Calculated properties

PBEsol predicts that orthorhombic Sc2ZrAuCu2Al3 (Amm2, no. 38) has an enthalpy of formation of -0.5 eV per atom.
r2SCAN+rVV10 gives monoclinic Ga2Al2Te3Se3 (Cm, no. 8) a lowest ω_opt(Γ) (< 0 if imaginary) of 38.82 1/cm.
PET-OMat-S (machine-learned potential) gives In5AlN6 (P-4m2) an isotropic average of the lattice thermal conductivity tensor at 300 K of 54.54 W/(m K), a κL perpendicular to c at 300 K of 61.47 W/(m K), a κL along the c axis at 300 K of 40.69 W/(m K) and an isotropic average of the lattice thermal conductivity tensor at 300 K in the absence of isotopic disorder of 54.94 W/(m K).
r2SCAN gives tetragonal Ag3Te2 (P4mm, no. 99) a unit-cell parameter a of 4.345 Å, a c-axis length of 6.646 Å, a density of 7.660 g/cm³ and a nearest-neighbor distance averaged over all atoms of 2.847 Å.
LDA predicts that monoclinic TiNb3Co4Ni2Al2 (Cm, no. 8) has a density of states within about 0.4 eV of the Fermi energy of 0.927 states/eV per atom.
HSE06 gives cubic Zn (Fm-3m, no. 225) (remark: doubtful) a ⟨vF⟩ of 15.07 10⁵ m/s and an E − E_hcp of 41.02 meV atom⁻¹.
HSE06 predicts that orthorhombic Pb2SnS3 (Immm, no. 71) (+0.5% biaxial strain in the (010) plane) has a calculated smallest direct gap of 0.408 eV, a strain energy of 0.602 meV atom⁻¹ and an average in-plane stress (σxx + σyy)/2 (tensile > 0) of 0.731 GPa.
r2SCAN predicts that MgZn4Te2Se3 (Cm) has a cell volume per atom of 26 Å³/atom.
LDA predicts that cubic RbBi2 (Fd-3m, no. 227) (remark: doubtful) has a density of states within about 0.2 eV of the Fermi energy of 0.699 states/eV per atom.
HSE06+D3(BJ) predicts that AsOF (P21) has a cell volume per atom of 17 Å³/atom.
rVV10 gives rhombohedral ZnSb2Se (R3m, no. 160) a Voigt–Reuss–Hill shear modulus of 15.96 GPa, an E_VRH of 41.27 GPa, an elastic stiffness coefficient c11 of 74.09 GPa, an elastic stiffness coefficient c12 of 27.17 GPa, an elastic stiffness coefficient c13 of 18.84 GPa and an elastic stiffness coefficient c33 of 39.44 GPa.
MACE-MPA-0 (machine-learned potential) gives tetragonal ZrNb2Al2 (P4/mbm, no. 127) an elastic stiffness coefficient c44 of 97.48 GPa, a ν_VRH of 0.304, a vL (polycrystal) of 6.568 km/s, a polycrystalline shear wave velocity of 3.484 km/s and an elastic Debye temperature θD of 442.8 K.
PBEsol predicts that tetragonal Na2InNbO4 (I-42m, no. 121) has a direction-averaged hole mass mh (harmonic mean) of 1.772 m_0.
As measured, MoS2 (R3m) has a volume of 17.61 Å³/atom (diffraction). LDA gives 3R-MoS2 a cell volume per atom of 17 Å³/atom.
r2SCAN gives tetragonal LaPt3P (P4mm, no. 99) a density of states within about 0.2 eV of the Fermi energy of 0.577 states/eV per atom, a free-carrier plasma energy averaged over all directions of 3.878 eV, a basal-plane Drude plasma energy ħω_p of 3.746 eV, an unscreened plasma frequency along c of 4.128 eV, a bulk resistivity × MFP, directional mean of 15.68 10⁻¹⁶ Ω m² and a basal-plane ρλ of 16.00 10⁻¹⁶ Ω m².
PBEsol gives TaZr2TiN4 (Pmm2) a density of states within about 0.2 eV of the Fermi energy of 0.384 states/eV per atom, a Voigt–Reuss–Hill shear modulus of 156.5 GPa, an E_VRH of 398.1 GPa, a ν_VRH of 0.272, a vL (polycrystal) of 7.456 km/s and a polycrystalline shear wave velocity of 4.174 km/s.
PET-OMat-S (machine-learned potential) gives hexagonal W4Ni3 (P6/mmm, no. 191) an enthalpy of formation of 0.1 eV per atom.
HSE06 gives monoclinic K2Li2TiSe4 (C2/m, no. 12) a density of 3.622 g/cm³, a nearest-neighbor distance averaged over all atoms of 2.642 Å, a unit-cell parameter a of 14.73 Å, a cell parameter along the b axis of 3.947 Å, a c-axis length of 7.657 Å and a conventional unit cell angle β of 110.2 °.
PET-MAD-S 1.6 (machine-learned potential) gives Cd2Zn5S7 (R3m) an elastic stiffness coefficient c44 of 21.11 GPa, a ν_VRH of 0.333, a vL (polycrystal) of 4.883 km/s, a polycrystalline shear wave velocity of 2.446 km/s and an elastic Debye temperature θD of 295.4 K.
r2SCAN gives tetragonal MgSnZn2Te4 (I-4, no. 82) a direction-averaged hole mass mh (harmonic mean) of 0.611 m_0.
r2SCAN gives monoclinic Mg2ZnS3 (Cc, no. 9) a cell volume per atom of 22 Å³/atom.
r2SCAN predicts that tetragonal MgPt2Ga (I4/mmm, no. 139) has a basal-plane ρλ of 20.37 10⁻¹⁶ Ω m² and a ρ × λ parallel to the c axis of 6.851 10⁻¹⁶ Ω m².
r2SCAN+rVV10 predicts that tetragonal CdZn4SSe4 (I-4m2, no. 119) has a direction-averaged hole mass mh (harmonic mean) of 0.308 m_0.
PET-OMat-S (machine-learned potential) predicts that orthorhombic Ti2BN (Cmcm, no. 63) (+0.75% shear strain between [100] and [010]) (remark: without LO-TO splitting) has a highest optical phonon frequency at Γ of 820 1/cm.